## In₃AgK₂Se₆ (C2/c)
r2SCANh results
calculated band gap: 2.16 eV

## Ru₃Ba₄O₁₀ (Cmce)
vdW-DF-cx results
lattice constant a: 5.721 Å
lattice constant b: 13.212 Å
lattice constant c: 12.982 Å
experiment: a = 5.776, b = 13.271, c = 13.083 Å (single crystal, 295 K, single-crystal X-ray diffraction, on the paper's own axes)

## Y₅Si₃ (P6₃/mcm)
revPBE+D3 results
lattice constant a: 8.349 Å
lattice constant c: 6.243 Å
experiment: a = 8.409, c = 6.342 Å (polycrystal, powder X-ray diffraction)

## hawleyite (CdS)
r2SCAN, Reuss's bound at 300 K results
bulk modulus: 59 GPa
experiment: CdS (hexagonal, P63mc): bulk modulus = 59 GPa (polycrystal, 293 K)

## Cr (Im-3m)
BEEF-vdW results
lattice constant a: 2.889 Å
experiment: a = 2.885 Å (bcc, 293 K)

## hcp Gd
rVV10 results
isotropic shear modulus: 23.1 GPa
isotropic Young's modulus: 57.5 GPa
isotropic Poisson's ratio: 0.246
elastic constant C11: 71.7 GPa
elastic constant C12: 25.4 GPa
elastic constant C13: 17.3 GPa
experiment: shear modulus = 22.3 GPa, Young's modulus = 56.2 GPa (low reliability), Poisson's ratio = 0.259 (α, 298 K), C11 = 67.25 GPa (295 K, measured values compiled by Hearmon), C12 = 24.99 GPa (hexagonal, single crystal, 298 K), C13 = 20.7 GPa (hexagonal, single crystal, 298 K)

## CsYTe3O8 (R-3)
vdW-DF3-opt2 results
lattice constant a: 7.323 Å
lattice constant c: 28.945 Å
experiment: a = 7.377, c = 28.933 Å (298 K, diffraction)

## ZrCl3 (P63/mcm)
r2SCAN0 results
calculated least direct gap: 2.40 eV

## Fe₂B₂O₅ (P1̄)
PBE0 results
spin moment of Fe: 3.43 μB

## chalcopyrite AlCuSe₂ (I4̄2d)
optB86b-vdW results
formation energy: -0.62 eV/atom

## K₂ZnC₄N₄ (Fd3̄m)
vdW-DF-cx results
elastic constant C33: 24.1 GPa
elastic constant C44: 3.4 GPa
elastic constant C66: 3.4 GPa

## antifluorite Rb₂O
DFT-r2SCAN results
lattice constant a: 6.746 Å
experiment: a = 6.75 Å (cF12)

## h-MnHoO₃
revTPSS results
remark: 4f moments left out
net magnetic moment: 0.27 μB/atom

## cubic PbCsCl₃ (Pm3̄m)
DFT (LDA) results
volume: 33.7 Å³/atom
experiment: volume = 35.22 Å³/atom (diffraction)

## GaBa₂Se₄ (P2₁/c)
PBE0 results
lattice constant a: 13.290 Å
lattice constant b: 6.472 Å
lattice constant c: 20.910 Å
cell angle β: 104.21 degrees
experiment: a = 13.239, b = 6.431, c = 20.643 Å (single crystal, single-crystal X-ray diffraction, on the paper's own axes)

## CsCl-type GaRu
rVV10 results
lattice constant a: 3.052 Å
experiment: a = 3.01 Å (diffraction)

## HgTlCl₃ (Pnma)
DFT-PBEsol results
calculated least direct gap: 2.55 eV
experiment: band gap = 2.74 eV (single crystal, 292 K, optical absorption edge)

## BeAlSiO₅H (P2₁/c)
rVV10 results
formation energy: -2.70 eV/atom
experiment: formation enthalpy = -2533 kJ/mol, or -2.9169 eV/atom (euclase, 298 K)

## wurtzite ZnO (P6₃mc), geometry optimized with r2SCAN
HSE06 with spin-orbit coupling results
calculated least direct gap: 2.52 eV
experiment: band gap = 3.3 eV (298 K)

## chalcopyrite CuGaTe2 (I-42d)
BEEF-vdW results
calculated least direct gap: 0.09 eV
experiment: band gap = 1.2 eV (chalcopyrite, 300 K)

## downeyite (SeO₂)
r2SCAN+D4 results
lattice constant a: 8.327 Å
lattice constant c: 5.072 Å
experiment: a = 8.37, c = 5.061 Å (C47 type)

## B2 IrSc (Pm3̄m)
PBE+D3 results
volume: 16.2 Å³/atom
experiment: volume = 16.48 Å³/atom (diffraction)

## cubic InP (F4̄3m)
r2SCAN0 results
formation energy: -0.45 eV/atom
experiment: formation enthalpy = -88.7 kJ/mol, or -0.46 eV/atom (298 K)

## Heusler TiCo₂Si
HSE06+D3 results
net magnetic moment: 0.50 μB/atom
experiment: saturation moment per atom = 0.49 μB (L2_1)

## CsSbS2 (P21/c)
rVV10 results
formation energy: -0.81 eV/atom

## rock-salt RbBr (Fm-3m)
PBE0 results
elastic constant C33: 29.2 GPa
elastic constant C44: 4.3 GPa
elastic constant C66: 4.3 GPa
experiment: C44 = 3.85 GPa (rock salt, single crystal)

## EuK₂GeSe₅ (P2₁/c)
DFT-HSE06 results
volume: 30.0 Å³/atom
experiment: volume = 29.22 Å³/atom (167 K, diffraction)

## cubic double perovskite WMgBa₂O₆
r2SCAN, harmonic results
highest phonon at Γ with LO-TO splitting: 811 cm⁻¹

## skutterudite CoAs₃ (Im3̄)
r2SCAN0 results
isotropic shear modulus: 109 GPa
isotropic Young's modulus: 254 GPa
isotropic Poisson's ratio: 0.167
elastic constant C11: 293 GPa
elastic constant C12: 44.2 GPa
elastic constant C13: 44.2 GPa

## scheelite-type WBaO₄ (I4₁/a)
optB86b-vdW results
elastic constant C33: 84.2 GPa
elastic constant C44: 28.3 GPa
elastic constant C66: 36.6 GPa

## Mg3Sb2 (P-3m1)
LAK results
formation energy: -0.33 eV/atom
experiment: formation enthalpy = -300.1 kJ/mol

## tetragonal spinel NbZnLiO₄ (P4₃22)
revPBE results
lattice constant a: 6.187 Å
lattice constant c: 8.544 Å
experiment: a = 6.082 Å (tetragonally distorted spinel)